We ran r²SCAN+rVV10 on ordered BaTe0.25Se0.75 [I4/mmm] and found that its V/N is 37.9 Å³/atom.

When Rb3Li2PuBr9 [P-3m1] is calculated with r²SCAN+U, the V/N is 33.5 Å³/atom.

We ran r²SCAN on Ta3MoFe2 [P4/mmm] and found that its V/N is 15.2 Å³/atom.

When Rb3CeU2Te6 [C2/m] is calculated with r²SCAN+rVV10, the V/N is 39.4 Å³/atom.

We ran r²SCAN+rVV10 on Cs5AgAs2 [R-3m] and found that its V/N is 39.1 Å³/atom.

We ran r²SCAN+rVV10 on NpCl2F5 [P-1] and found that its V/N is 18.9 Å³/atom.

We ran r²SCAN+rVV10 on Sb(CH3)(N3)2 [P-1] and found that its V/N is 12.5 Å³/atom. In experiments on it, the volume is 13.17 Å³/atom (173 K, diffraction).

We ran r²SCAN+rVV10 on C14H10N4O4 [P-1] and found that its V/N is 10.0 Å³/atom. In the lab, C14H10N4O4 (P-1) shows a volume of 10.53 Å³/atom (298 K, diffraction).

When BaAg2AlF8 [P-1] is calculated with r²SCAN, the V/N is 13.4 Å³/atom.

We ran r²SCAN on Hf3SnB [Cmcm] and found that its V/N is 19.0 Å³/atom.

When ordered Hf0.5Ti0.5Si [Pmc2_1] is calculated with r²SCAN, the V/N is 15.9 Å³/atom.

We ran r²SCAN on Y2In2Al [C2/m] and found that its V/N is 25.2 Å³/atom.

When UCl3·6H2O [P2/c] is calculated with r²SCAN+rVV10, the V/N is 11.4 Å³/atom.

When SrEu2(AsO4)2 [R-3m] is calculated with r²SCAN, the V/N is 13.8 Å³/atom.

When NiAu14Sn [Amm2] is calculated with r²SCAN, the V/N is 17.4 Å³/atom.

We ran r²SCAN on NbV2Mo [Pmma] and found that its V/N is 15.0 Å³/atom.

When RbThS2F [P21/m] is calculated with r²SCAN+rVV10, the V/N is 28.5 Å³/atom.

When RbMgSbSe3 [P2_1/m] is calculated with r²SCAN+rVV10, the V/N is 31.7 Å³/atom.

When Ca5AgSn4 [P4/mmm] is calculated with r²SCAN, the V/N is 27.3 Å³/atom.

We ran r²SCAN+U+rVV10 on Li2SrMnBr6 [R3] and found that its V/N is 26.9 Å³/atom.

We ran r²SCAN+rVV10 on Rb2LiPuBr5 [Cmc21] and found that its V/N is 32.8 Å³/atom.

We ran r²SCAN+U on TiNb2O6 [C2] and found that its V/N is 11.3 Å³/atom.

We ran r²SCAN+rVV10 on BaSrAu2Bi2 [P-3m1] and found that its V/N is 30.6 Å³/atom.

When Ta2Nb5Mo4 [C2/m] is calculated with r²SCAN, the V/N is 17.0 Å³/atom.